r2SCAN meta-GGA run on Lu₂CrO₆ (I4̄2m, No. 121), strained +3% in shear between [110] and [001] finished: strain energy = 0.966 meV atom⁻¹, shear stress τ = 0.801 GPa
rVV10 run on Bi₃SbSe₂Te₄ (R3m, No. 160) finished: V/N = 33.4 Å³ per atom
r2SCAN+rVV10 run on Pt₂Si₂S₃O₃ (Cm, No. 8) finished: E_form = -1.21 eV/atom
r2SCAN+SOC run on WTiN (P2/m, No. 10) finished: E_form = -0.76 eV/atom
mBEEF run on ZrCuSi₂ (P4/nmm, No. 129) finished: V/N = 15.3 Å³ per atom
r2SCAN meta-GGA run on Li3H3N2 (Pm) (remark: without LO-TO splitting) finished: top zone-centre optical mode = 3465 cm⁻¹
r2SCAN meta-GGA run on Fr₂MnI₂Cl₄ (I4/mmm, No. 139), -1% biaxial strain parallel to (001) finished: V/N = 34.7 Å³ per atom
r2SCAN+rVV10+SOC run on scheelite-type LuVO₄, strained +3% in shear between [100] and [001] finished: theoretical electronic band gap = 2.92 eV [measured: unstrained LuVO4 (I41/amd): band gap 3.79 eV (normal-incidence reflectance maximum)]
PET-OMat-S (machine-learned potential) run on LaInSe2 (Pmn21) finished: Voigt–Reuss–Hill shear modulus = 25.05 GPa, Young's modulus E in the Hill approximation = 63.69 GPa, Poisson's ratio (Voigt–Reuss–Hill average) = 0.271, polycrystalline longitudinal sound velocity = 3.573 km/s, transverse wave speed c_T in a polycrystalline solid = 2.003 km/s, elastic Debye temperature θ_D = 220.2 K
AM05 run on LiScAlBiO₆ (R3, No. 146), ε_[11̄00] = +3%, uniaxial finished: theoretical electronic band gap = 0.75 eV
r2SCAN meta-GGA run on BaNi2Cd (R-3m) finished: frequency of the lowest Γ-point optical mode (negative values denote imaginary frequencies) = 47.69 cm⁻¹
r2SCAN meta-GGA run on YRh2B2C (Fmmm) finished: electronic density of states near the Fermi level (within about 0.4 eV) = 0.338 states/eV per atom
HISS run on BaSrS₂O₆ (R3̄, No. 148) (remark: without LO-TO splitting) finished: top zone-centre optical mode = 1041 cm⁻¹
DFT (PBEsol) run on HfAg₂ (P6/mmm, No. 191) finished: elastic stiffness constant C13 = 68.64 GPa, elastic stiffness constant C33 = 233.8 GPa, elastic stiffness constant C44 = 31.71 GPa, Poisson's ratio (Voigt–Reuss–Hill average) = 0.334, polycrystalline longitudinal sound velocity = 4.014 km/s, transverse wave speed c_T in a polycrystalline solid = 2.003 km/s
r2SCAN meta-GGA run on ordered Sn₀.₆Ge₀.₁Si₀.₃ (R3m, No. 160) finished: V/N = 29.1 Å³ per atom
MS1 run on TiV₂Ru (F4̄3m, No. 216) finished: electronic density of states near the Fermi level (within about 0.2 eV) = 1.158 states/eV per atom, average Fermi velocity = 3.745 10⁵ m/s